1. Zn₃Ga₂Se₆ (zinc gallium selenide) (R3, No. 146), neutral zinc vacancy defect (Vac_{Zn}), 44-atom supercell, referenced to the pure elements: r²SCAN formation energy 2.98 eV
2. AgP₂BiS₆ (P1̄, No. 2), chlorine incorporated on the sulfur sublattice (Cl_{S}) (site 2 of 6), site fraction 1/24: TM calculated widest gap near the Fermi level 1.075 eV, calculated gap between filled and empty levels 0.000 eV; vs observed: undoped AgP2BiS6 (P-1): band gap 1.7 eV (powder, 295 K, diffuse reflectance)
3. TlFeSe2 (C2/m), (100) surface, 5.1 Å film: r²SCAN (remark: doubtful: it includes the strain energy of another functional's geometry) surface energy 0.01 J/m2
4. Ti₆ZnAs₂ (titanium zinc arsenide) (P6̄2m, No. 189), (101̄0) slab, film thickness 11.9 Å: HSE12s work function 3.69 eV
5. Au-Ag-Sn compound AuAg₂Sn (P4/mmm, No. 123): r²SCAN density of states within about 0.4 eV of the Fermi level 0.292 states/eV per atom
6. Mg-Rh-In compound Mg₁₂RhIn₃ (P4/mmm, No. 123), neutral hydrogen interstitial (Hᵢ), 32-atom supercell, referenced to the pure elements: r2SCAN+D3(BJ) (remark: doubtful: it includes the strain energy of another functional's geometry) formation energy -0.03 eV
7. Ba-Ir compound BaIr₂ (P4₃32, No. 212), (001) slab, film thickness 6.7 Å: GGA-PBEsol surface energy 1.45 J/m2
8. SrGeV₂O₈ (P3̄, No. 147), neutral oxygen vacancy defect (Va_{O}) (1-fold site), calculated in a cell of 36 atoms: r²SCAN net spin moment of the cell 2 μB
9. Ca-Pt-Ga compound Ca₃Pt₂Ga₄ (C2/m, No. 12), gold incorporated on the platinum sublattice (Au_{Pt}), site fraction 1/6: GGA-PBEsol density of states within about 0.4 eV of the Fermi level 0.488 states/eV per atom
10. Nb-Ni-Cu-Al compound NbNiCuAl (F4̄3m, No. 216), (110) slab, film thickness 8.5 Å: HSE06 (remark: doubtful: it includes the strain energy of another functional's geometry) surface energy 1.94 J/m2
11. Rb₂BaCd₂SeS₃ (Cm, No. 8): r²SCAN energy of mixing from Rb2BaCd2Se4 and Rb2BaCd2S4 in the C2/m structure 7.444 meV/atom
12. Zr-Ru-Al compound Zr₅Ru₆Al (C2/m, No. 12), hafnium incorporated on the zirconium sublattice (Hf_{Zr}) (site 3 of 3), site fraction 1/10: r2SCAN+SOC density of states within about 0.4 eV of the Fermi level 0.258 states/eV per atom